## TlAlTeO6 (P312)
HSE06 hybrid DFT results
calculated band gap: 2.8 eV

## Rb2O2 (Immm)
DD-r²SCANH with spin-orbit coupling results
calculated band gap: 5.6 eV

## CsCl-type AuSc
r2SCAN meta-GGA results
calculated band gap: 0.0 eV
experimental value: band gap 0 eV (CsCl type, a metal, no gap)

## Li3InP2 (I-42d)
r2SCAN meta-GGA results
calculated band gap: 1.8 eV
experimental value: Li3InP2 (I41/acd): band gap 1.99 eV (powder, UV-Vis reflectance)

## zavaritskite (BiOF) (P4/nmm)
HSE06 hybrid DFT results
calculated band gap: 4.5 eV
experimental value: band gap 3.64 eV

## GaLiBr4 (Cmcm)
HSE06 hybrid DFT results
calculated band gap: 4.0 eV

## LiSbSi2O6 (C2/c)
HSE06 hybrid DFT results
calculated band gap: 4.9 eV

## rock-salt MgSe
HSE06 hybrid DFT results
calculated band gap: 2.7 eV
experimental value: MgSe (zinc blende, F-43m): band gap 4.05 eV (300 K)

## Hg3SO4 (C2)
HSE06 hybrid DFT results
calculated band gap: 2.3 eV

## Li2GeF6 (Fm-3m)
HSE06 hybrid DFT results
calculated band gap: 8.3 eV

## Mg3ThC (Cmcm)
DFT (PBEsol) results
calculated band gap: 0.0 eV

## ZrPbS3 (Pnma)
G0W0 with spin-orbit coupling results
calculated band gap: 1.6 eV

## PtLi2Si (P42/mmc)
r2SCAN meta-GGA results
calculated band gap: 0.0 eV

## BeWO4 (P2/c)
r2SCAN meta-GGA results
calculated band gap: 3.7 eV

## protoenstatite (MgSiO3)
HSE06 hybrid DFT results
calculated band gap: 6.6 eV
experimental value: MgSiO3 (enstatite, Pbca): band gap 8.8 eV (300 K, normal-incidence specular reflectance)

## RhYH (P4/mmm)
r2SCAN meta-GGA results
calculated band gap: 0.0 eV

## LiSbP2O7 (P21)
DD-r²SCANH with spin-orbit coupling results
calculated band gap: 7.2 eV

## SrHgS2 (R-3m)
HSE06 hybrid DFT results
calculated band gap: 3.2 eV

## CaAuCl3 (P2/m)
r²SCAN+rVV10 results
calculated band gap: 3.8 eV

## KNa2AlH6 (R3)
DFT (PBEsol) results
calculated band gap: 2.4 eV

## TaNa3O4 (C2/m)
r2SCAN meta-GGA results
calculated band gap: 4.5 eV

## NbI2Cl3 (Pmn21)
HSE06 hybrid DFT results
calculated band gap: 2.4 eV

## Sn3SeS2 (P21/c)
HSE06 hybrid DFT results
calculated band gap: 1.3 eV

## ZnSrBr4 (I41/a)
HSE06 hybrid DFT results
calculated band gap: 4.7 eV

## Rb2OTe (P31m)
an optimally tuned hybrid with spin-orbit coupling results
calculated band gap: 4.3 eV

## InSeBr (R3m)
HSE06+D3 results
calculated band gap: 2.3 eV

## CsHICl (P4/mbm)
r²SCAN+rVV10 results
calculated band gap: 4.2 eV

## Ba3Sc2O5Te (P4/mmm)
HSE06 hybrid DFT results
calculated band gap: 2.7 eV

## CuGaO2 (Pna21)
HSE06 hybrid DFT results
calculated band gap: 1.6 eV
experimental value: optical gap 1.47 eV (at an unstated temperature, by diffuse reflectance, on a powder)

## Zn6SiO8 (P-42m)
HSE06 hybrid DFT results
calculated band gap: 3.3 eV

## SnMg2As2 (P-3m1)
HSE06 hybrid DFT results
calculated band gap: 0.4 eV

## MoLi2O4 (I-42m)
r2SCAN meta-GGA results
calculated band gap: 4.9 eV